crystal & space group & system & theory & remark & result & measured \\
\hline
spinel mercury chromium selenide & - & - & r²SCANh & - & Debye temperature 249 K & Debye temperature = 540 K (spinel, high temperature range) \\
A15 Mo$_3$Ga & - & - & GGA-PBEsol & - & V/N 14.8 Å³ per atom & volume = 15.05 Å³/atom (35 K, diffraction) \\
RuGa$_2$ & Fddd & - & HSE06 & - & V/N 13.9 Å³ per atom & - \\
rutile ZnF2 & P42/mnm & - & OFR2 & - & C$_{33}$ 200 GPa; C$_{44}$ 34.2 GPa; C$_{66}$ 83.0 GPa & C33 = 192.2 GPa, C44 = 39.5 GPa, C66 = 80.7 GPa \\
thortveitite-type dimanganese diphosphate & - & - & r²SCAN0 & - & a 6.596 angstrom; lattice constant b 8.548 angstrom; c 4.534 angstrom; lattice parameter β 102.57 degrees & a = 6.62, b = 8.578, c = 4.538 Å (powder, 296 K, X-ray diffraction, on the paper's own axes) \\
B19 TiPd & Pmma & - & r²SCAN0 & - & net magnetization 0.69 μB per atom & - \\
SrIn$_2$As$_2$ & P6$_3$/mmc & - & HSEsol & - & formation energy from the elements -0.75 eV per atom & - \\
ScF3 & Pm-3m & - & BEEF-vdW & - & V/N 17.0 Å³ per atom & volume = 16.15 Å³/atom (300 K, diffraction) \\
Ni2Mo3O8 & P63mc & - & rVV10 & - & net magnetization 0.31 μB per atom & - \\
alpha-Sn & Fd-3m & - & r²SCANh & - & V/N 35.0 Å³ per atom & volume = 34.19 Å³/atom (diffraction) \\
Ni2Si & Pnma & - & B3LYP & - & a 5.384 angstrom; lattice constant b 3.630 angstrom; c 6.931 angstrom & a = 4.992, b = 3.741, c = 7.061 Å (on the paper's own axes) \\
Rb$_2$In$_2$(Te$_4$O$_{10}$)(TeO$_3$)$_2$ & P$\bar{1}$ & - & LAK & - & formation energy from the elements -1.47 eV per atom & - \\
KBO2 & R-3c & - & RPBE & - & formation energy from the elements -2.19 eV per atom & formation enthalpy = -981.6 kJ/mol (298.15 K) \\
sinoite (disilicon dinitride oxide) & - & - & r²SCANh & - & a 8.868 angstrom; lattice constant b 5.492 angstrom; c 4.848 angstrom & a = 8.891, b = 5.478, c = 4.83 Å (diffraction, on the paper's own axes) \\
BaCu2GeS4 & P3121 & - & optB88-vdW & - & formation energy from the elements -0.91 eV per atom & - \\
sulvanite Cu3VS4 & P-43m & on the r2SCAN structure & HLE17 & - & theoretical minimum direct band gap 1.40 eV & - \\
Cs$_2$Hg$_3$S$_4$ & Ibam & - & r²SCAN & - & formation energy from the elements -0.72 eV per atom & - \\
chromium heminitride (Cr$_2$N) & P$\bar{3}$1m & - & GGA-PBEsol & - & formation energy from the elements -0.54 eV per atom & formation enthalpy = -125.5 kJ/mol (hexagonal, 298 K) \\
La3Te4 & I-43d & - & HSE06 & - & a 9.631 angstrom & a = 9.626 Å (cubic Th3P4 type, 300 K, powder XRD Rietveld) \\
α-Na2B4O7 & P-1 & - & vdW-DF3-opt2 & - & formation energy from the elements -2.48 eV per atom & formation enthalpy = -3291 kJ/mol (triclinic, 298 K) \\
Ca$_{10}$Ge$_{16}$B$_6$O$_{51}$ & Pba2 & - & PBE0 & - & V/N 11.4 Å³ per atom & - \\
Ta$_4$AlC$_3$ MAX phase & - & - & OFR2 & without LO-TO splitting & highest optical phonon frequency at Γ 708 cm⁻¹ & highest zone-centre phonon = 685 cm⁻¹ (α, highest Raman-active mode, E1g, Raman spectroscopy) \\
merenskyite (palladium ditelluride) & - & - & r²SCAN+rVV10 & - & atomisation energy per atom 3.50 eV per atom & - \\
pyrite-type ruthenia & - & - & RPBE & - & incompressibility 260 GPa & bulk modulus = 399 GPa (cubic Pa-3) \\